Q: What does r2SCAN give for orthorhombic Ag₃InO₂ in Pmma?
A: The theoretical density is 7.168 g/cm3, the mean distance to the closest neighbouring atom is 2.123 Å, the a is 8.248 Å, the lattice parameter b is 6.358 Å, the lattice parameter c is 4.156 Å and the mean distance d_avg of the 2 nearest atoms from the Ag site is 2.095 Å.

Q: What does PBE give for orthorhombic B₃Ga₂N₄P in Imm2?
A: The theoretical density is 4.640 g/cm3, the mean distance to the closest neighbouring atom is 1.779 Å, the a is 2.933 Å, the lattice parameter b is 2.941 Å, the lattice parameter c is 21.48 Å and the mean distance d_avg of the 4 nearest atoms from the Ga site is 1.922 Å.

Task: estimate the r2SCAN result for orthorhombic BaNbO₆PbSr in Pmmm.
Answer: theoretical density 6.701 g/cm3, mean distance to the closest neighbouring atom 2.204 Å, a 4.192 Å, lattice parameter b 6.005 Å, lattice parameter c 6.114 Å and mean distance d_avg of the 6 nearest atoms from the Pb site 2.253 Å

Q: What does PBEsol give for BaPbZrNbO6 in P42/mmc?
A: The theoretical density is 7.465 g/cm3, the mean distance to the closest neighbouring atom is 2.201 Å, the a is 5.811 Å and the lattice parameter c is 8.228 Å.

Task: estimate the PBE result for trigonal As₄Ga₃In in P3m1.
Answer: theoretical density 5.132 g/cm3, mean distance to the closest neighbouring atom 2.515 Å, a 4.131 Å, lattice parameter c 27.31 Å and mean distance d_avg of the 4 nearest atoms from the As site 2.541 Å

Q: What does rev-vdW-DF2 give for 1T-Se₂Ta?
A: The theoretical density is 8.596 g/cm3, the mean distance to the closest neighbouring atom is 2.606 Å, the a is 3.470 Å, the lattice parameter c is 6.278 Å and the mean distance d_avg of the 6 nearest atoms from the Ta site is 2.606 Å.
In the lab, it shows a density of 8.569 g/cm³ (1T) and a = 3.477, c = 6.272 Å (1T).

Q: What does PBEsol give for ZrGe2SiO8 in P1?
A: The theoretical density is 3.200 g/cm3, the mean distance to the closest neighbouring atom is 1.719 Å, the a is 7.378 Å, the lattice parameter b is 7.415 Å and the lattice parameter c is 9.054 Å.

Task: estimate the PBEsol result for tetragonal O₆SnSr₂Ti in I4/m.
Answer: theoretical density 5.831 g/cm3, mean distance to the closest neighbouring atom 2.089 Å, a 5.576 Å, lattice parameter c 8.020 Å and mean distance d_avg of the 6 nearest atoms from the Sn site 2.052 Å

Q: What does PBE give for orthorhombic InN₃Sc₂ in Immm?
A: The theoretical density is 5.667 g/cm3, the mean distance to the closest neighbouring atom is 2.248 Å, the a is 3.253 Å, the lattice parameter b is 4.588 Å, the lattice parameter c is 9.687 Å and the mean distance d_avg of the 6 nearest atoms from the In site is 2.336 Å.

Task: estimate the r2SCAN result for SiO2 in P41212 (at 4 GPa).
Answer: theoretical density 2.759 g/cm3, mean distance to the closest neighbouring atom 1.610 Å and min. NN distance for Si 1.610 Å
When SiO2 (cristobalite, P41212) at ambient pressure is measured, the density is 2.3 g/cm³ (listed as specific gravity).

Task: estimate the PBEsol result for rocksalt HfN in Fm3̄m.
Answer: theoretical density 14.12 g/cm3, mean distance to the closest neighbouring atom 2.245 Å, a 4.490 Å and min. NN distance for Hf 2.245 Å
Measurements on HfN (Fm-3m) find a density of 13.7 g/cm³ (cubic, approximate) and a = 4.525 Å.

Task: estimate the LDA result for K2Pb2Se5 in C2/c.
Answer: theoretical density 6.017 g/cm3, mean distance to the closest neighbouring atom 2.799 Å, a 9.079 Å, lattice parameter b 8.179 Å, lattice parameter c 13.53 Å and β (conventional cell) 102.8 degrees